[HSE06 hybrid DFT] ordered Sn0.75Ge0.25C, freestanding sheet: CBM depth below vacuum = 2.78 eV
[revPBE] Al3N2P in No. 156, neutral Li interstitial, 24-atom cell, from the pure elements (remark: doubtful: it includes the strain energy of another functional's geometry): formation enthalpy = 0.80 eV
[r2SCAN meta-GGA] MnP-type IrSi(100) surface in No. 62, 11.1 Å film: WF = 5.04 eV; vs experiment: IrSi (Pnma): work function 5.08 eV (photoemission in UHV)
[WC] titanium nitride (TiN), thin film exposing the (110) face, about 8 Å thick, with Ta for the outermost Ti: mean density of states in a window of roughly ±0.2 eV centred on EF = 0.573 states/eV per atom
[HSE06@PBE] Sn2S3Se in Cm, sheet, 1 layer: calculated bandgap energy = 1.86 eV
[PET-OMat-S (machine-learned potential)] zincblende ZnSe(110) surface, 6.0 Å film: γ_surf = 0.33 J m⁻²; vs experiment: surface energy 0.6 J/m² ((110) face, fracture energy, fracture experiments)
[PET-OMAD-S (machine-learned potential)] scandium zirconium carbide (ScZr2C3) in No. 139: lowest ω_opt(Γ) (< 0 if imaginary) = 157.0 cm-1
[WC] PbSb2O6 in P-31m, (11-20) surface, 8.1 Å film: calculated bandgap energy = 2.16 eV; vs experiment: bulk PbSb2O6 (P-31m): band gap 3.54 eV (powder, UV-vis diffuse reflectance)
[optB88-vdW] ordered GaTe0.5Se0.5 in No. 186: calculated smallest direct gap = 0.309 eV; vs experiment: GaTe0.5Se0.5 (alloy, monoclinic, C2/m): band gap 1.8 eV (nanostructure, photoluminescence)
[r2SCAN meta-GGA] AlNbN2Br2 in No. 6, freestanding sheet, 1 layer: calculated smallest direct gap = 2.280 eV
[PW91] Mn12Si3Ge in Pm-3m (remark: doubtful): mean density of states in a window of roughly ±0.4 eV centred on EF = 0.794 states/eV per atom, spin polarization around the Fermi energy = 74.35 %, largest single-site spin moment (m_max) = 2.328 μB
[RPBE] Hg2ZnSTe2(010) surface in No. 44, 8.8 Å film: ionization potential = 4.74 eV
[PBE+rVV10L] ordered PtS0.5Se1.5 in No. 156: mean density of states in a window of roughly ±0.4 eV centred on EF = 0.233 states/eV per atom
[HSEsol] Na6PBi in No. 187: calculated widest DOS gap near the Fermi level EF = 0.333 eV, calculated occupied-unoccupied gap = 0.333 eV
[rev-vdW-DF2] α-GeSe in Pnma: calculated smallest direct gap = 0.852 eV; vs experiment: smallest direct gap 1.21 eV (orthorhombic layered, 300 K, photoreflectance)
[DFT-LDA] CdZnTe2 in R3m, (11-20) surface, 4.4 Å film: CBM depth below vacuum = 3.26 eV
[revPBE] iridium nickel germanide (IrNiGe2) in No. 31, (100) facet, 7.3 Å film (remark: doubtful: it includes the strain energy of another functional's geometry): γ_surf = 1.58 J m⁻²
[PET-OMat-S+D3(BJ) (machine-learned potential)] ordered In0.5Ga0.5Se in No. 164: Voigt–Reuss–Hill shear modulus = 15.49 GPa, Young's modulus E in the Hill approximation = 39.57 GPa, elastic stiffness constant C11 = 71.77 GPa, elastic stiffness constant C12 = 24.22 GPa, elastic stiffness constant C13 = 11.80 GPa, elastic stiffness constant C33 = 41.30 GPa
[DFT (PBEsol)] intermetallic FePd in No. 166: lattice constant a = 2.672 Å, length of lattice vector c = 12.86 Å
[DFT (PBE)] lead tin sulfide (Pb2SnS3) in No. 164, neutral vacant Sn site, 24-atom cell, from the pure elements (remark: doubtful: it includes the strain energy of another functional's geometry): formation enthalpy = 1.24 eV
[HSE03] ordered Ge1.5Si1.5N4 in No. 6, Ge-site Sb (site 2 of 3), 1 in 6: calculated widest DOS gap near the Fermi level EF = 1.865 eV, calculated occupied-unoccupied gap = 0.709 eV, total magnetization of the cell = 0.997 μB, largest single-site spin moment (m_max) = 0.217 μB
[DFT (PBEsol)] sodium lithium silver chloride (Na2LiAgCl4) in No. 166: mean atomic volume = 20.1 Å^3/atom
[DFT (PBEsol)] scandium yttrium nitride (Sc4Y3N7) in No. 12, Sc-site Ca (site 2 of 2), 12.5% Ca: calculated occupied-unoccupied gap = 0.000 eV
[PET-OMat-S+D3(BJ) (machine-learned potential)] ordered In0.5Ga0.5S in No. 187: elastic stiffness constant C44 = 9.34 GPa
[DFT (PBE)] Sc2InN3 in I4/mmm: calculated bandgap energy = 0.56 eV
[r2SCAN meta-GGA] MgCdAl2In2S8 in Imm2: D_calc = 3.826 g cm⁻³, mean nearest-neighbor separation = 2.469 Å, lattice constant a = 7.367 Å, lattice parameter b = 7.517 Å, length of lattice vector c = 10.61 Å, average distance from In to its 6 nearest neighbors = 2.604 Å
[MACE-MPA-0 (machine-learned potential)] Ge2Sn in No. 156, neutral vacant Ge site (site 7 of 8), 36-atom cell, Sn-rich: formation enthalpy = 2.26 eV
[r2SCAN meta-GGA] LuScTaNbO8 in No. 3: hole effective mass (harmonic mean over directions) = 2.086 mₑ
[DFT (PBE)] intermetallic InBi(100) surface in No. 129, 9.9 Å film (remark: doubtful): mean density of states in a window of roughly ±0.2 eV centred on EF = 0.414 states/eV per atom
[MACE-MPA-0 (machine-learned potential)] ordered Na0.5Li0.5YSe2 in No. 12: bulk modulus = 38 GPa
[PET-MAD-S 1.6 (machine-learned potential)] cadmium zinc oxide (CdZn2O3) in No. 156, Cd-site In (site 2 of 2), 1 in 6: substitutional energy = -1.26 eV
[PET-OMat-S (machine-learned potential)] TiCrCl6, sheet: formation enthalpy = -1.57 eV atom⁻¹